First-principles data

RbNaRhF6 (P312, No. 149) by DFT-PBEsol → second-order elastic constant C13 15.68 GPa, second-order elastic constant C33 27.24 GPa, second-order elastic constant C44 11.65 GPa, max. atomic spin moment ms 0.597 μ_B, Poisson's ratio (Voigt–Reuss–Hill average) 0.323, vL (polycrystal) 3.230 km/s
ordered LiMg0.5Cd0.5As (P-4m2, No. 115) by DFT-r2SCAN → second-order elastic constant C13 28.48 GPa, second-order elastic constant C33 96.99 GPa, second-order elastic constant C44 38.86 GPa, Poisson's ratio (Voigt–Reuss–Hill average) 0.210, vL (polycrystal) 4.950 km/s, polycrystalline transverse sound velocity 3.000 km/s
MnFe2PdNi2 (P4mm, No. 99) by DFT-PBEsol → second-order elastic constant C13 159.3 GPa, second-order elastic constant C33 276.7 GPa, second-order elastic constant C44 118.1 GPa, max. atomic spin moment ms 3.369 μ_B, Poisson's ratio (Voigt–Reuss–Hill average) 0.298, vL (polycrystal) 5.635 km/s
RuSi2 (P4/mmm, No. 123) by DFT-r2SCAN → second-order elastic constant C13 109.6 GPa, second-order elastic constant C33 433.0 GPa, second-order elastic constant C44 95.92 GPa, Poisson's ratio (Voigt–Reuss–Hill average) 0.254, vL (polycrystal) 7.459 km/s, polycrystalline transverse sound velocity 4.283 km/s
Ga6Te2Se3S (P3m1, No. 156) by r²SCAN+D3(BJ) → second-order elastic constant C13 10.12 GPa, second-order elastic constant C33 34.78 GPa, second-order elastic constant C44 10.00 GPa, Poisson's ratio (Voigt–Reuss–Hill average) 0.235
TiNi2Zn (P4/mmm, No. 123) by DFT-r2SCAN → second-order elastic constant C13 141.5 GPa, second-order elastic constant C33 213.7 GPa, second-order elastic constant C44 77.37 GPa, Poisson's ratio (Voigt–Reuss–Hill average) 0.349, vL (polycrystal) 5.628 km/s, polycrystalline transverse sound velocity 2.707 km/s
KHI2 (R-3m, No. 166) by AM05 → second-order elastic constant C13 5.67 GPa, second-order elastic constant C33 14.63 GPa, second-order elastic constant C44 1.00 GPa, Poisson's ratio (Voigt–Reuss–Hill average) 0.404, vL (polycrystal) 1.783 km/s, polycrystalline transverse sound velocity 0.715 km/s
ordered Mg0.5Cd0.5S0.5Te0.5 (R3m, No. 160) by DFT-r2SCAN → second-order elastic constant C13 31.60 GPa, second-order elastic constant C33 81.22 GPa, second-order elastic constant C44 13.15 GPa, Poisson's ratio (Voigt–Reuss–Hill average) 0.348, vL (polycrystal) 4.004 km/s, polycrystalline transverse sound velocity 1.935 km/s
Li6MoO6 (R-3, No. 148) by DFT-HSE06 → second-order elastic constant C13 30.03 GPa, second-order elastic constant C33 115.9 GPa, second-order elastic constant C44 55.52 GPa, Poisson's ratio (Voigt–Reuss–Hill average) 0.247, vL (polycrystal) 6.269 km/s, polycrystalline transverse sound velocity 3.633 km/s
CTi2 (P-3m1, No. 164), on the lattice of CV2 by DFT-PBEsol → second-order elastic constant C13 166.4 GPa, second-order elastic constant C33 406.4 GPa, second-order elastic constant C44 65.31 GPa, Poisson's ratio (Voigt–Reuss–Hill average) 0.335, vL (polycrystal) 8.637 km/s, polycrystalline transverse sound velocity 4.300 km/s
ordered Ca2NBr0.5I0.5 (R-3m, No. 166) by DFT-PBEsol → second-order elastic constant C13 26.39 GPa, second-order elastic constant C33 102.5 GPa, second-order elastic constant C44 31.17 GPa, Poisson's ratio (Voigt–Reuss–Hill average) 0.234, vL (polycrystal) 5.268 km/s, polycrystalline transverse sound velocity 3.104 km/s
COTe (R3m) by HSE06+D3 → second-order elastic constant C13 0.72 GPa, second-order elastic constant C33 22.45 GPa, second-order elastic constant C44 1.70 GPa, Poisson's ratio (Voigt–Reuss–Hill average) 0.231
SnSi5 (R32, No. 155) by GAM → second-order elastic constant C13 27.27 GPa, second-order elastic constant C33 191.7 GPa, second-order elastic constant C44 46.14 GPa, Poisson's ratio (Voigt–Reuss–Hill average) 0.210, estimated Vickers hardness (empirical correlation) 8.749 GPa, vL (polycrystal) 6.968 km/s
Mg2CuAlS4 (I-42m) by DFT-PBEsol → second-order elastic constant C13 61.36 GPa, second-order elastic constant C33 95.20 GPa, second-order elastic constant C44 30.00 GPa, Poisson's ratio (Voigt–Reuss–Hill average) 0.352, vL (polycrystal) 6.115 km/s, polycrystalline transverse sound velocity 2.925 km/s
SrAl2 (P6/mmm), on the lattice of SrGa2 by DFT-PBEsol → second-order elastic constant C13 35.93 GPa, second-order elastic constant C33 65.82 GPa, second-order elastic constant C44 33.56 GPa, Poisson's ratio (Voigt–Reuss–Hill average) 0.279, vL (polycrystal) 5.723 km/s, polycrystalline transverse sound velocity 3.170 km/s
Mg5BeSSe5 (R3, No. 146) by DFT-PBEsol → second-order elastic constant C13 37.65 GPa, second-order elastic constant C33 74.72 GPa, second-order elastic constant C44 16.91 GPa, Poisson's ratio (Voigt–Reuss–Hill average) 0.346, vL (polycrystal) 4.856 km/s, polycrystalline transverse sound velocity 2.355 km/s
CaNiO (P42/mmc, No. 131), on the lattice of CaNiN by DFT (LDA) (remark: doubtful: a control may not isolate what it is meant to, or may not be quite as described) → second-order elastic constant C13 46.73 GPa
MoPt3 (R-3m, No. 166) by DFT-r2SCAN → second-order elastic constant C13 166.5 GPa, second-order elastic constant C33 448.0 GPa, second-order elastic constant C44 69.68 GPa, Poisson's ratio (Voigt–Reuss–Hill average) 0.361, vL (polycrystal) 4.534 km/s, polycrystalline transverse sound velocity 2.117 km/s
MnFe8Pt3Pd4 (P4mm, No. 99), on the lattice of MnFe8Co3Pd4 by DFT-PBEsol → second-order elastic constant C13 262.1 GPa, second-order elastic constant C33 396.1 GPa, second-order elastic constant C44 184.7 GPa, max. atomic spin moment ms 2.844 μ_B, Poisson's ratio (Voigt–Reuss–Hill average) 0.316, vL (polycrystal) 5.962 km/s
α-titanium (P63/mmc, No. 194) by DFT-PBEsol → second-order elastic constant C13 82.42 GPa, second-order elastic constant C33 200.3 GPa, second-order elastic constant C44 41.81 GPa, Poisson's ratio (Voigt–Reuss–Hill average) 0.333, vL (polycrystal) 6.120 km/s, polycrystalline transverse sound velocity 3.065 km/s; vs experimental value: C13 = 69 GPa (α, hexagonal close-packed, single crystal, 298 K, adiabatic), C33 = 180.7 GPa (single crystal, 300 K), C44 = 46.7 GPa (hexagonal, single crystal, 293 K), Poisson's ratio = 0.33 (hcp), longitudinal speed of sound = 6.1 km/s (isotropic), transverse speed of sound = 3.125 km/s (polycrystal, 295 K)
ordered Li0.5Na0.5AlSe2 (I-42m, No. 121) by DFT-r2SCAN → second-order elastic constant C13 28.09 GPa, second-order elastic constant C33 59.42 GPa, second-order elastic constant C44 8.06 GPa, Poisson's ratio (Voigt–Reuss–Hill average) 0.362
Mg2SnS4 (I-42m, No. 121) by SG4 → second-order elastic constant C13 25.64 GPa, second-order elastic constant C33 34.19 GPa, second-order elastic constant C44 21.34 GPa, Poisson's ratio (Voigt–Reuss–Hill average) 0.315, vL (polycrystal) 3.869 km/s, polycrystalline transverse sound velocity 2.010 km/s
Rb3NbO4 (I-42m) by DFT (LDA) → second-order elastic constant C13 35.43 GPa, second-order elastic constant C33 45.36 GPa, second-order elastic constant C44 11.17 GPa, Poisson's ratio (Voigt–Reuss–Hill average) 0.397, vL (polycrystal) 3.683 km/s, polycrystalline transverse sound velocity 1.523 km/s
Y4FeZn3 (P4/mmm, No. 123) by DFT-PBEsol → second-order elastic constant C13 52.25 GPa, second-order elastic constant C33 93.08 GPa, second-order elastic constant C44 36.31 GPa, max. atomic spin moment ms 1.598 μ_B, Poisson's ratio (Voigt–Reuss–Hill average) 0.301, vL (polycrystal) 4.193 km/s